Calculated properties

Formula, Symmetry, System, lab value, Method, Remark, Result
Cd3O4Zn, No. 65, "V_Cd⁰ (site 2 of 2), relative to the pure elements, supercell of 32 atoms", -, r²SCAN, -, defect formation energy 4.4 eV
GeMnSi, No. 42, -, -, r²SCAN, -, volume 13 A^3/atom
triclinic CaGe2O5, -, "Cu_Ge (site 3 of 3), substitution level 1/8", -, r²SCAN, -, substitutional energy 5.9 eV
Al3Ba2In5, No. 115, -, -, r²SCAN, -, electronic density of states near the Fermi level (within about 0.4 eV) 0.270 states/eV per atom
Se3TeW2, No. 1, "Bi_Se (site 5 of 6), substitution level 1/12", -, HSE06+D3(BJ), -, substitutional energy 2.6 eV
Au5CuSn4, No. 79, "(110) face, 11.8-Å-thick slab", -, r2SCAN+SOC, -, electronic density of states near the Fermi level (within about 0.2 eV) 0.338 states/eV per atom
Fe3Ga2Ge3Si, No. 63, -, -, SevenNet-0 (machine-learned potential), -, bulk modulus K 114 GPa
AlV15, No. 221, "Vac_V⁰ (site 1 of 4), supercell of 32 atoms", -, GGA-PBEsol, -, electronic density of states near the Fermi level (within about 0.4 eV) 1.418 states/eV per atom
zirconium trisulfide, No. 11, "Ag_Zr, dopant: Ag, 12.5%", -, HSE06+D3(BJ), -, calculated E_gap (HOMO-LUMO) 0.556 eV; net spin magnetization integrated over the cell 1 μ_B; maximum local spin moment 0.178 μ_B
calcium tungstate, No. 15, -, -, HSE, -, calculated largest energy gap near the Fermi level 5.587 eV; calculated E_gap (HOMO-LUMO) 5.587 eV
Ag2GaSc4Zn, No. 166, "Ta_Sc (next to 4 Ag, 3 Ga and 1 Zn), substitution level 1/16", -, HSE, -, electronic density of states near the Fermi level (within about 0.4 eV) 0.544 states/eV per atom
Ba2N2F, C2/c, "(010) surface, 6.2 Å film", -, GGA-PBEsol, -, surface energy γ 0.6 J/m2
Cl2Cs2F4Pt, No. 139, "(100) face, 3.5-Å-thick slab", -, HSE12, -, calculated bandgap energy 4.4 eV
FeSi-type RuSi, P213, "S substituting for Ru, 1 in 16", -, LDA, doubtful: it includes the strain energy of another functional's geometry, substitutional energy 2.9 eV
Ir5Pt, No. 65, "(010) face, 11.6-Å-thick slab", -, rev-vdW-DF2, -, E_vac − EF 5.9 eV
Ga5N4P, No. 160, "V_Ga⁰ (site 2 of 5), supercell of 30 atoms", -, LDA, -, electronic density of states near the Fermi level (within about 0.4 eV) 0.267 states/eV per atom
delafossite silver indium oxide, -, "Cd_In, substitution level 1/7", -, r²SCAN, doubtful, net spin magnetization integrated over the cell 1 μ_B
AsCs2F6Rb, No. 225, "(110) face, 13.3-Å-thick slab", -, r2SCAN+rVV10, -, E_vac − E_CBM 0.8 eV
SrPdIn2Ga2, Cmc21, -, -, HSE12s, -, calculated bandgap energy 0.0 eV
bismuth niobate, No. 2, "Pt_Bi (7-fold site), dopant: Pt, 12.5%", -, DD-RSH-CAM, -, calculated E_gap (HOMO-LUMO) 2.803 eV; net spin magnetization integrated over the cell 1 μ_B; maximum local spin moment 0.534 μ_B
Pt3S7SeSn, No. 8, "V_S⁰ (site 4 of 7), relative to the pure elements, supercell of 24 atoms", -, r2SCAN+rVV10, -, defect formation energy 2.4 eV
Mo3Ti5, No. 123, "(110) face, 11.2-Å-thick slab", -, vdW-DF3-opt2, -, E_vac − EF 4.7 eV
CuSnZr, No. 187, -, -, GGA-PBEsol, -, electronic density of states near the Fermi level (within about 0.4 eV) 0.444 states/eV per atom
MgP2Zn2, No. 164, "(11-20) face, 3.9-Å-thick slab", -, HSE, -, calculated direct band gap 2.168 eV
lanthanum niobate, No. 13, "V_Nb⁰, supercell of 24 atoms", "undoped LaNbO4 (monoclinic fergusonite, C2/c): band gap = 4.35 eV (powder, UV-vis diffuse reflectance)", GGA-PBEsol, -, calculated largest energy gap near the Fermi level 2.107 eV; calculated E_gap (HOMO-LUMO) 0.000 eV
Ba2InZn, -, "thin film exposing the (110) face, ≈14 Å thick, Ba → Y substitution at the outermost Ba sites", -, HSE, doubtful, electronic density of states near the Fermi level (within about 0.2 eV) 0.469 states/eV per atom
Ba4GaO, No. 31, "(100) face, 10.6-Å-thick slab", -, GGA-PBEsol, -, E_vac − EF 1.9 eV
AuHf4Ir, No. 123, "(110) face, 4.6-Å-thick slab", -, r²SCAN, -, surface energy γ 1.9 J/m2
GaAlNAs, P2221, "neutral Al vacancy, 32-atom cell", -, r²SCAN, doubtful: the result may have an error that comes from the set-up or the analysis, "avg. 1NN radial relaxation around the defect (+ outward, − inward) 0.409 angstrom"
F6RuTl, No. 166, "(11-20) face, 11.6-Å-thick slab", -, HSE, -, net magnetic moment μ 0.4 μB per atom
Ag2KSbSe4, No. 121, "(100) face, 7.0-Å-thick slab", -, r²SCAN, -, VBM depth below vacuum 5.2 eV
FeNi5, No. 123, -, -, GGA-PBEsol, -, volume 11 A^3/atom